MgCuSb (F-43m): calculated and measured properties

Volume. In the lab it is 19.55 Å³/atom (diffraction). Calculations give 21.52 Å³/atom with r²SCAN+rVV10.